How well do first-principles methods describe Ba2Cu2ThS5 (C2/m)?

Band gap
- calculated, r2SCAN+rVV10: 1.00 eV
- calculated, PBEsol: 0.71 eV
- calculated, r²SCAN: 1.11 eV
- calculated, DD-r2SCANH with spin-orbit coupling: 2.03 eV
- calculated, HSE06: 1.74 eV
- calculated, r2SCANh: 1.73 eV
- calculated, an optimally tuned hybrid with spin-orbit coupling: 2.18 eV
- calculated, N12: 1.24 eV
- measured: 1.86 eV (single crystal, single-crystal optical measurement)

Volume
- calculated, PBEsol: 22.9 Å³/atom
- calculated, r2SCAN+rVV10: 23.57 Å³/atom
- calculated, r2SCANh: 24.06 Å³/atom
- calculated, HSE06: 24.15 Å³/atom
- calculated, PET-MAD-S 1.6 (machine-learned potential): 24.03 Å³/atom
- calculated, r²SCAN: 24.02 Å³/atom
- measured: 23.49 Å³/atom (100 K, diffraction)